Simulation summary

## cubic Ir2ZnAl [Fm-3m]
DFT-r2SCAN results
density ρ: 14.73 g/cm3
energy relative to the most stable decomposition products: 7 meV/atom
E_coh per atom: 5.49 eV atom⁻¹
DOS at the Fermi level: 0.22 per eV per atom

## tetragonal TlAuCl4 [P4/mcc]
r²SCAN+rVV10 results
V/N: 28.1 Å^3/atom
lab value: TlAuCl4 (C2/c): volume = 28.26 Å³/atom (diffraction)

## RhTe [P63/mmc], compare: structure
DFT (LDA) results
DFT-LDA atomic volume: 19.10 Å^3/atom
E_form calculated within the LDA: -0.321 eV atom⁻¹
lab value: volume = 19.51 Å³/atom (diffraction)

## trigonal WReC [P3m1]
DFT-r2SCAN results
E_form: 0.30 eV atom⁻¹

## anti-CdCl2-type Cs2O
r²SCAN+rVV10 results
effective hole mass m_h* along the direction of largest mass: 3.004 m_0
separation ΔE between the top valence band and the next lower band at the hole band edge: 0.26 eV
average in-plane hole effective mass: 3.00 m_0

## trigonal Al2WO6 [P-31m]
r²SCAN+rVV10 with independent particles and G0W0's gap results
high-frequency dielectric constant ε_∞ in the independent-particle approximation: 4.72

## tetragonal K2TlTe6 [I4/mmm]
r²SCAN+rVV10 results
V/N: 37.0 Å^3/atom

## monoclinic Sn3Se2Br2 [C2/m]
r²SCAN+rVV10 results
ε(0): 146.0

## rhombohedral Ca2NF [R-3m]
G0W0@r²SCAN results
calculated lowest direct G₀W₀ quasiparticle gap including SOC: 3.58 eV
calculated E_g,dir − E_g (G0W0+SOC): 0.00 eV

## tetragonal RbAg2PO4 [I-42m]
DFT-r2SCAN results
calculated energy gap: 1.49 eV

## hexagonal LiCaBS3 [P-62c]
r²SCAN+rVV10 results
density ρ: 1.97 g/cm3
energy relative to the most stable decomposition products: 106 meV/atom
E_coh per atom: 4.57 eV atom⁻¹

## Rb2HgO2 [I4/mmm]
DFT-r2SCAN results
density ρ: 5.50 g/cm3
energy relative to the most stable decomposition products: -248 meV/atom
E_coh per atom: 2.68 eV atom⁻¹

## rhombohedral La2YbTh2 [R-3m]
DFT-PBEsol results
electrical resistivity of a square nanowire 8 nm wide at 300 K: 62.8 μΩ·cm

## Li2Au2Sn [R-3m], wavelength: 633, thickness: 10
DFT-PBEsol results
a* − b*: -8

## rhombohedral RbH3ClF3 [R3]
DFT-r2SCAN results
net magnetic moment μ: 0.00 μ_B/atom

## tetragonal MgHfBi [P4/nmm]
DFT-PBEsol results
logarithmic average phonon frequency ω_log: 11.1 meV
λ⟨ω²⟩: 23 meV²

## tetragonal PtHfO4 [I4_1md], temperature: 300, grain: 20
Boltzmann equation in PET-MAD, on a structure that the potential relaxed and DFT didn't results
direction-averaged lattice thermal conductivity at 300 K from the phonon BTE with a machine-learning interatomic potential: 16.28 W/m-K
BTE-calculated κ_latt in the direction of easiest heat flow at 300 K (ML interatomic potential): 19.39 W/m-K
κ_L along the lowest-κ direction at 300 K (MLIP, BTE): 14.72 W/m-K
ratio of largest to smallest principal lattice thermal conductivity at 300 K from the phonon Boltzmann equation with a machine-learnt potential: 1.32
orientation-averaged phonon thermal conductivity at 300 K excluding phonon-isotope scattering (BTE with MLIP force constants): 16.37 W/m-K
average phonon broadening relative to mode frequency at 300 K from the BTE with a machine-learning force field: 1.0 %

## orthorhombic NiSeI [Pmmn]
r²SCAN+rVV10 results
E_form: -0.27 eV atom⁻¹

## Sc2Se3 [Fddd]
DFT-r2SCAN results
E_form: -1.97 eV atom⁻¹

## hexagonal NaSnP [P6_3mc]
r²SCAN+rVV10 results
E_form: -0.36 eV atom⁻¹

## monoclinic ThTeO5 [C2/c]
DFT-r2SCAN results
E_form: -2.37 eV atom⁻¹

## tetragonal Rb2AgPdI5 [P4/mmm]
r²SCAN+rVV10 results
effective hole mass m_h* along the direction of largest mass: 0.75 m_0
separation ΔE between the top valence band and the next lower band at the hole band edge: 0.56 eV
smallest vertical gap to the next band up among states near the conduction band edge: 4.05 eV
minimum splitting between the top two valence bands near the VBM: 0.32 eV
average effective mass of the heavier carrier: 0.33 m_0
electron vs. hole anisotropy contrast: 2.6

## NaSc4P4 [I4/mmm]
DFT-r2SCAN results
density ρ: 2.84 g/cm3
E_coh per atom: 4.84 eV atom⁻¹
DOS at the Fermi level: 0.334 per eV per atom

## rhombohedral RbGeCl3 [R3m]
at 0 K, r²SCAN+rVV10 results
maximum clamped Pockels coefficient r^S: 40.50 pm/V
maximum clamped electro-optic figure of merit n³r: 346.5 pm/V
max. n³r^S/ε (ε parallel to the field): 18.17 pm/V